DFT results

With mBEEF, we obtain for a sheet of AgBSe2 a valence band maximum below the vacuum level of 5.95 eV.
With mTASK, we obtain for a 2D sheet of CrPS3Te (space group C2/m) (thickness of 2 layers) a valence band maximum below the vacuum level of 6.10 eV.
With DFT-r2SCAN, we obtain for the (11-20) surface plane of ZnSe (zinc(II) selenide) (space group R3m) (4.0 Å slab) a valence band maximum below the vacuum level of 6.14 eV. Experiment gives ZnSe (F-43m) an ionisation energy of 6.76 eV.
Calculations on the (010) surface plane of Hg2ZnS3 (space group Cmc21) (10.5 Å slab) with optB88-vdW yield a valence band maximum below the vacuum level of 5.87 eV.
With DFT-HSE06, we obtain for the (10-10) surface plane of PdNiF6 (space group R-3) (7.1 Å slab) a valence band maximum below the vacuum level of 8.53 eV.
Calculations on the (100) surface plane of K2TlPO4 (space group Imm2) (14.2 Å slab) with DFT-r2SCAN yield a valence band maximum below the vacuum level of 5.31 eV.
With optPBE-vdW, we obtain for the (100) surface plane of BaAgSeF (space group P4/nmm) (8.6 Å slab) a valence band maximum below the vacuum level of 3.95 eV.
Calculations on a 2D sheet of InGaSTe (space group R3m) (1 monolayer) with DFT (LDA) (remark: doubtful) yield a valence band maximum below the vacuum level of 6.27 eV.
With DFT-HSE06, we obtain for a neutral missing Rh atom in a sheet of RhTeCl (36-atom simulation cell) (remark: doubtful) a valence band maximum below the vacuum level of 6.03 eV.
With DFT-PBEsol, we obtain for the (11-20) surface of MgPbSSe (space group P-6m2) (7.9 Å film) a valence band maximum below the vacuum level of 5.24 eV.
Calculations on the (100) surface plane of YInSe3 (space group P21/m) (13.9 Å slab) with DFT-HSE06 yield a valence band maximum below the vacuum level of 6.18 eV.
With TASK, we obtain for the (100) surface plane of Cs2PdHgCl6 (space group I4/mmm) (14.8 Å slab) a valence band maximum below the vacuum level of 6.06 eV.
With DFT-r2SCAN, we obtain for the (110) surface of NaTaN2 (space group I-42d) (3.8 Å film) a valence band maximum below the vacuum level of 4.06 eV.
With DFT-HSE06, we obtain for the (100) surface plane of Cu2GeSTe2 (space group Imm2) (4.2 Å slab) (remark: doubtful: this k-mesh is coarse for a metal) a valence band maximum below the vacuum level of 5.34 eV.
With HLE17, we obtain for Te substituting for S (next to 2 Sn and 1 Ti) in a sheet of TiSn3S2Se6 (25% Te) (remark: doubtful) a valence band maximum below the vacuum level of 7.30 eV.
With DFT-PBEsol, we obtain for the (110) surface plane of SrSnO3 (strontium tin oxide) (space group Cmcm) (9.2 Å slab) a valence band maximum below the vacuum level of 5.17 eV. Experimentally, SrSnO3 (Pnma) has an ionisation energy of 7.923 eV (film, 11 nm, in situ UPS).